Computed values

r2SCAN gives fergusonite YNbO4 (C2/c) a volume of 12.3 A^3/atom. In experiments on it, the volume is 12.22 Å³/atom (diffraction).